DFT (r2SCAN) gives Heusler LuCu<sub>2</sub>In in Fm-3m a density of states within about 0.2 eV of the Fermi energy of 0.322 states/eV per atom and a Fermi-surface average of v<sub>F</sub> of 7.550 10⁵ m/s.
PBE+D3(BJ) gives Tl<sub>2</sub>Ga<sub>2</sub>P<sub>2</sub>SbAs in Pmm2 a density of states within about 0.2 eV of the Fermi energy of 0.079 states/eV per atom.
DFT-LDA gives Sn<sub>2</sub>Si<sub>3</sub>C<sub>4</sub>Ge in R3m a density of states within about 0.2 eV of the Fermi energy of 0.185 states/eV per atom.
DFT (r2SCAN) gives Hf<sub>2</sub>Ti<sub>2</sub>NbN<sub>5</sub> in I4mm a density of states within about 0.2 eV of the Fermi energy of 0.339 states/eV per atom.
TPSS gives B2 RhAl in Pm-3m (remark: doubtful: the average over energy may be far from the value at the Fermi level itself, and can even change the other way) a density of states within about 0.2 eV of the Fermi energy of 0.263 states/eV per atom.
rev-vdW-DF2 gives Ge<sub>2</sub>SiC in P3m1 (under an applied pressure of 1.5 GPa) a density of states within about 0.2 eV of the Fermi energy of 0.424 states/eV per atom and a Fermi-surface average of v<sub>F</sub> of 6.192 10⁵ m/s.
DFT (PBEsol) gives rhombohedral Sb in R-3m (remark: doubtful) a density of states within about 0.2 eV of the Fermi energy of 0.087 states/eV per atom.
DFT (PBEsol) predicts that Mg<sub>2</sub>PtPb in P6<sub>3</sub>/mmc (under an applied pressure of 0.5 GPa) has a density of states within about 0.2 eV of the Fermi energy of 0.194 states/eV per atom.
DFT (PBE) gives Ag<sub>4</sub>SbAs in P4mm (uniaxial strain ∥ [100]: +1.5%) a density of states within about 0.2 eV of the Fermi energy of 0.423 states/eV per atom, an energy difference ΔE with respect to the unstrained lattice of 0.380 meV per atom and a tension-positive uniaxial stress of 0.545 GPa.
BLYP predicts that Cu<sub>2</sub>BiSb in P-6m2 ((0001)-plane biaxial strain: -2%) has a density of states within about 0.2 eV of the Fermi energy of 0.454 states/eV per atom, a Fermi-surface average of v<sub>F</sub> of 7.690 10⁵ m/s, an energy difference ΔE with respect to the unstrained lattice of 5.488 meV per atom and an average in-plane stress (tensile positive) of -1.968 GPa.
PW91 gives Ru2FeNi in C2/m (+2.4% biaxial strain in the (001) plane) a density of states within about 0.2 eV of the Fermi energy of 1.169 states/eV per atom, a Fermi-surface average of v<sub>F</sub> of 3.510 10⁵ m/s, a spin polarisation near the Fermi level of -5.63 % and a largest local magnetic moment (spin contribution) of 2.474 Bohr magnetons.
WC gives CuAl in Pm-3m a density of states within about 0.2 eV of the Fermi energy of 0.339 states/eV per atom and a Fermi-surface average of v<sub>F</sub> of 9.070 10⁵ m/s.
DFT (PBEsol) predicts that beta-brass (CuZn) in Pm-3m has a density of states within about 0.2 eV of the Fermi energy of 0.245 states/eV per atom, a Fermi-surface average of v<sub>F</sub> of 13.49 10⁵ m/s, a shear modulus (VRH average) of 33.57 GPa, a polycrystalline Young's modulus (Hill) of 93.14 GPa, a single-crystal elastic constant C11 of 141.9 GPa and a single-crystal elastic constant C12 of 135.7 GPa. When it is measured, the shear modulus is 36.9 GPa (298 K, Hill average of single-crystal elastic constants, ultrasonic), the C11 is 129.1 GPa (bcc, single crystal, ordered) and the C12 is 109.7 GPa (experiment). When CuZn (bcc) is measured, the Young's modulus is 98.067 GPa (polycrystal).
AM05 gives bcc Ba a density of states within about 0.2 eV of the Fermi energy of 1.241 states/eV per atom, a Fermi-surface average of v<sub>F</sub> of 3.660 10⁵ m/s, an isotropically averaged Drude plasma energy of 3.051 eV and a direction-averaged ρλ of 22.55 10⁻¹⁶ Ω m².
DFT-LDA predicts that NiCoB<sub>2</sub> in Pmn2<sub>1</sub> has a density of states within about 0.2 eV of the Fermi energy of 0.458 states/eV per atom.
r2SCAN+rVV10 predicts that CdHgH<sub>2</sub>F<sub>2</sub> in Cmmm has a density of states within about 0.2 eV of the Fermi energy of 0.162 states/eV per atom.